With r2SCAN, we obtain for monoclinic ordered FeTe<sub>1.5</sub>Se<sub>0.5</sub> (Pm) a bulk modulus of 49 GPa.
With r2SCAN, we obtain for tetragonal YbFe<sub>4</sub>Ge<sub>2</sub> (P4<sub>2</sub>/mnm) a bulk modulus of 112 GPa.
With r2SCAN+rVV10, we obtain for monoclinic ZrSnSe<sub>3</sub> (C2/m) a bulk modulus of 30 GPa.
With r2SCAN+rVV10, we obtain for tetragonal ZrSiTe (P4/nmm) a bulk modulus of 52 GPa. In the lab, it shows a bulk modulus of 40.9 GPa (single crystal, high-pressure single-crystal X-ray diffraction).
Calculations on monoclinic C<sub>5</sub>H<sub>8</sub>N<sub>2</sub>O<sub>3</sub> (P2<sub>1</sub>) with r2SCAN+rVV10 yield a bulk modulus of 20 GPa.
With r2SCAN, we obtain for orthorhombic Ru<sub>3</sub>CuAl<sub>4</sub> (Pmmm) a bulk modulus of 197 GPa.
With r2SCAN, we obtain for orthorhombic V<sub>6</sub>Mo<sub>5</sub>Pt (Immm) a bulk modulus of 243 GPa.
Calculations on orthorhombic Zr<sub>4</sub>CuGa<sub>3</sub> (Pmm2) with r2SCAN yield a bulk modulus of 123 GPa.
With r2SCAN, we obtain for Zr2CuAs (P21/m) a bulk modulus of 142 GPa.
With r2SCAN, we obtain for hexagonal La<sub>3</sub>IrGa<sub>3</sub>Sn<sub>2</sub> (P-62m) a bulk modulus of 62 GPa.
Calculations on Y4SbS3 (Cmmm) with r2SCAN yield a bulk modulus of 87 GPa.
Calculations on rhombohedral CuTi<sub>3</sub>S<sub>6</sub> (R-3) with r2SCAN yield a bulk modulus of 69 GPa.